At the r2SCAN+rVV10 level, ScHCl (space group R-3m, No. 166) shows a formation energy of -1.61 eV per atom.

In the lab, BN (P63/mmc) shows a volume of 9.04 Å³/atom (diffraction). At the optB86b-vdW level, h-boron nitride shows a volume of 8.9 Å³ per atom.

At the r2SCAN+rVV10 level, Hg2SiSe4 (space group I-4, No. 82) shows a hole mass in the heaviest direction of 5.31 mₑ, a holes' distance to the next band at their edge of 0.65 eV, an electrons' least distance to the next band, among the states near their edge of 1.05 eV, a holes' least distance to the next band, among the states near their edge of 0.00 eV, a distance from the electrons' edge to the other spin's of 0.00 eV and a distance from the holes' edge to the other spin's of 0.00 eV.

At the an optimally tuned hybrid (PBE-based) level, K2Zn2O3 (space group P21/c) shows a tuned share of exact exchange at short range of 27.7 % and a spread of the Wannier function that it's tuned on of 1.14 Å².

At the DFT-r2SCAN level, NbMo2C (space group I4/mmm, No. 139) shows a formation energy of -0.29 eV per atom.

According to r2SCAN+rVV10, averaged at 300 K, Rb2HfI6 (space group P21/c) has a mean hole mass of 1.80 mₑ.

According to anisotropic Eliashberg theory in PBEsol, CeRuSn (space group C2/m, No. 12) has a superconducting temperature by anisotropic Eliashberg theory of 0.0 K.

According to HSE06+D3, Cd3IBr5 (space group P31m, No. 157) has a magnetic moment of 0.00 μB per atom.

At the r2SCAN+rVV10 level, Zn10As2S13 (space group Cm, No. 8) shows a magnetic moment of 0.00 μB per atom.

At the DFT-r2SCAN level, KPd6B2 (space group P-31m, No. 162) shows a density of 6.56 g/cm³, an energy above competing phases of 164 meV/atom, a cohesive energy of 4.28 eV/atom and a states at Fermi level of 0.30 per eV per atom.

According to r2SCAN+rVV10, averaged at 300 K, KLaSiS4 (space group P2_1, No. 4) has a mean hole mass of 0.90 mₑ.

As measured, HCl (cubic, Fm-3m) has a density of 1.469 g/cm³ (107 K). At the r2SCAN+D4 level, hydrogen chloride (space group P6_3/m, No. 176) shows a density of 1.54 g/cm³ and an energy above competing phases of 18 meV/atom.

At the DFT-r2SCAN level, PbTh2ON (space group I-4m2, No. 119) shows a density of 10.49 g/cm³, an energy above competing phases of -74 meV/atom, a cohesive energy of 6.68 eV/atom and a states at Fermi level of 0.18 per eV per atom.

According to DFT-r2SCAN, monoclinic barium bismuth oxide (space group C2/m, No. 12) has a magnetic moment of 0.00 μB per atom.

Experimentally, PbSeO3 (P21/m) has a formation enthalpy of -127.3 kcal/mol (298 K). According to rev-vdW-DF2, PbSeO3 (space group P21/m) has a formation energy of -1.12 eV per atom.

At the G0W0 with spin-orbit coupling level, AuScO2 (space group P63/mmc) shows a computed band gap of 3.24 eV.